Simulation summary

| compound | symmetry | theory | remark | formation energy per atom [eV per atom] | experimental value |
|---|---|---|---|---|---|
| Fe3Cu | Pm-3m | LDA | - | 0.12 | - |
| AgAuSnO2 | C2/c | WC | doubtful: it includes the strain energy of another functional's geometry | -0.55 | - |
| MnCo3 | P-6m2 | PET-OMat-S (machine-learned potential) | - | 0.04 | - |
| laitakarite (Bi4Se3) | - | vdW-DF | - | -0.31 | - |
| MnCo2In | Fm-3m | r²SCAN | - | 0.01 | - |
| Cs2NaVI6 | P-3m1 | MACE-MPA-0 (machine-learned potential) | - | -1.23 | - |
| NdAlH6 | R-3m | GGA-PBEsol | not the ground state | -0.34 | - |
| NaGeSb | P63mc | RPA@r2SCAN | - | -0.24 | - |
| LiVS2 | C2/m | optB88-vdW | doubtful: it includes the strain energy of another functional's geometry | -1.29 | - |
| CsCaSbCl6 | P312 | LDA | - | -1.83 | - |
| Ga8N4P2SbAs | Cm | HSE | - | -0.09 | - |
| Ba2WAuO6 | C2/m | BEEF-vdW | doubtful: it includes the strain energy of another functional's geometry | -2.14 | - |
| Ta5Cr4Ni | P4/mmm | HSE | - | 0.31 | - |
| WPt6Ga | P4/mmm | HSE | - | -0.42 | - |
| InGa2NAs2 | P3m1 | PET-OMat-S (machine-learned potential) | - | 0.02 | - |
| rock-salt ZrN | Fm-3m | WC | doubtful: it includes the strain energy of another functional's geometry | -2.17 | formation enthalpy = -365.3 kJ/mol (298 K, NIST-JANAF thermochemical tables) |